{"compound": "BeZnSnGeP4", "space_group": "I-4, No. 82", "system": "+2.25% shear strain between [001] and [110]", "method": "HSE06@PBE", "computed direct band gap [eV]": 1.820}
{"compound": "SnGeSi2O8", "space_group": "C2, No. 5", "system": "+0.8% uniaxial strain along [100]", "method": "HSE06@PBE", "computed band gap [eV]": 5.3}
{"compound": "ThCdSe3", "space_group": "Cmcm", "method": "r2SCAN meta-GGA", "remark": "doubtful", "hole eff. mass (directional harmonic avg.) [mₑ]": 0.337}
{"compound": "fluorite-type PtSn2", "space_group": "Fm-3m, No. 225", "method": "MACE-MPA-0 (machine-learned potential)", "bulk modulus B [GPa]": 84}
{"compound": "zinc-blende gallium nitride", "space_group": "F-43m, No. 216", "system": "-2.4% biaxial strain in the (110) plane", "method": "PW91", "lowest zone-center optical phonon frequency (negative if imaginary) [cm⁻¹]": 578.0}
{"compound": "Ge3Si", "space_group": "P63mc", "method": "GFN1-xTB (tight binding)", "volume per atom [Å3/atom]": 24}
{"compound": "Cd5Zn2SSe6", "space_group": "R3m", "system": "+4.5% biaxial strain in the (10-10) plane, other dimensions held", "method": "DFT (PBE)", "electron effective mass [mₑ]": 0.07}
{"compound": "Lu4Bi3P", "space_group": "Pm-3m, No. 221", "method": "DFT (PBEsol)", "D_calc [g/cm^3]": 10.54, "mean nearest-neighbour distance [Å]": 2.990, "lattice constant a [Å]": 5.980, "avg. NN distance at the Bi site (6 neighbors) [Å]": 2.990}
{"compound": "luzonite-type Ga0.75Al0.25As", "system": "at 2 GPa", "method": "DFT (PBEsol)", "volume per atom [Å3/atom]": 22}
{"compound": "HfS2", "system": "sheet", "method": "r2SCAN meta-GGA", "remark": "without LO-TO splitting", "ω_max(Γ) [cm⁻¹]": 329}
{"compound": "SnVGe2", "space_group": "Pmm2, No. 25", "method": "MACE-MPA-0 (machine-learned potential)", "remark": "without LO-TO splitting", "ω_max(Γ) [cm⁻¹]": 276}
{"compound": "CsRbFCl", "space_group": "P4mm, No. 99", "system": "+0.5% uniaxial strain along [110]", "method": "DFT (PBE)", "lowest zone-center optical phonon frequency (negative if imaginary) [cm⁻¹]": 25.01, "average ε∞": 2.177, "zero-frequency electronic refractive index (directional average)": 1.475}
{"compound": "HgSnS3", "space_group": "R-3, No. 148", "method": "PBE+D3(BJ)", "ΔHf [eV per atom]": -0.4}
{"compound": "HfO2", "space_group": "Pca21", "system": "-2% biaxial strain in the (001) plane", "lab value": "unstrained HfO2 (P21/c): volume = 11.53 Å³/atom (diffraction)", "method": "PET-MAD-S 1.6 (machine-learned potential)", "volume per atom [Å3/atom]": 11}
{"compound": "MoVSn2Se8", "space_group": "Pm", "system": "+0.8% biaxial strain in the (001) plane", "method": "DFT-LDA", "N(E) within ~0.4 eV of EF [states/eV per atom]": 0.430}
{"compound": "In2Ga2P3Sb", "space_group": "P3m1, No. 156", "method": "rev-vdW-DF2", "remark": "doubtful", "N(E) within ~0.2 eV of EF [states/eV per atom]": 0.107}
{"compound": "YAgOSe", "space_group": "R3m, No. 160", "method": "MS2", "computed direct band gap [eV]": 0.551}
{"compound": "TaWCu6", "space_group": "P4/mmm, No. 123", "method": "PET-OMat-S (machine-learned potential)", "lowest zone-center optical phonon frequency (negative if imaginary) [cm⁻¹]": -63.18}
{"compound": "Sr2ZrTiO6", "space_group": "I4/m, No. 87", "system": "+1% uniaxial strain along [001]", "method": "DFT (PBEsol)", "remark": "without LO-TO splitting", "ω_max(Γ) [cm⁻¹]": 799}
{"compound": "hexagonal lanthanum oxide", "space_group": "P-3m1, No. 164", "lab value": "band gap = 5.4 eV", "method": "GW (G0W0 from PBE)", "computed band gap [eV]": 5.4}
{"compound": "3C-silicon carbide", "system": "+1.5% biaxial strain in the (110) plane", "lab value": "unstrained SiC (3C, F-43m): band gap = 2.4 eV (300 K)", "method": "GW (G0W0 from PBE)", "computed band gap [eV]": 2.0}
{"compound": "Na2Cd3Te4", "space_group": "P-43m, No. 215", "system": "on the lattice of Na2Mg3Te4", "method": "PBE0", "computed direct band gap [eV]": 2.602}
{"compound": "ordered W0.5Mo0.5Se2", "space_group": "P-6m2, No. 187", "method": "rev-vdW-DF2", "electron effective mass [mₑ]": 0.53}
{"compound": "ZrVCSi", "space_group": "R3m, No. 160", "method": "r2SCAN+D3(BJ)", "remark": "doubtful: it includes the strain energy of another functional's geometry", "ΔHf [eV per atom]": -0.5}